Computed values

Formula; Symmetry; Case; Method; Atomic volume [Å^3/atom]; measured
C2H8ClNOGe; P-1; at 3 GPa; r2SCAN+D3(BJ); 9.0; -
monoclinic Ni₁₀Mn; C2/m; +3.6% [010] uniaxial strain; GGA-PBEsol; 10.7; -
monoclinic SnSrCs₂GeS₄; Cm; -; GGA-PBEsol; 29.6; -
trigonal ordered SnS₁.₂Te₀.₈; P3m1; (0001) biaxial strain, ε = -1.6%; rev-vdW-DF2; 25.7; -
Nd2NiO4; I4/mmm; -; GGA-PBEsol; 12.4; volume = 12.96 Å³/atom (diffraction)
tetragonal CuO₂; I4₁/amd; -; rev-vdW-DF2; 10.9; CuO2 (Fmmm): volume = 18.93 Å³/atom (diffraction)
rhombohedral InSiP; R3m; -; SCAN; 23.5; -
tetragonal RuNiSmGe₂; I4̄m2; -; r²SCAN; 17.5; -
monoclinic Au₂VTi₃; Cm; -; HSE; 16.2; -
La2Fe2CoPtB4; C222; -1.5% uniaxial strain along [001]; HSE; 13.8; -
tetragonal Ru₂ScKO₆; P4/mmm; -; MACE-MPA-0 (machine-learned potential); 12.1; -
trigonal CrMo₂W₂N₅; P3m1; P3m1 ordered phase, 14% dissimilar pairs; PET-OMat-S (machine-learned potential); 10.0; -